Q: What does r2SCAN+rVV10 give for tetragonal KAg₂PS₄ (space group I4̄2m)?
A: The volume is 22 A^3/atom.
Experimentally, it has a volume of 22.56 Å³/atom (diffraction).

Q: What does r2SCAN+rVV10 give for rhombohedral RbAsCl₆ (space group R3̄)?
A: The volume is 26 A^3/atom.

Task: estimate the r2SCAN+rVV10 result for orthorhombic SrTlSb (space group Pnma).
Answer: volume 33 A^3/atom

Q: What does r2SCAN meta-GGA give for cubic NbTc (space group Pm3̄m)?
A: The volume is 16 A^3/atom.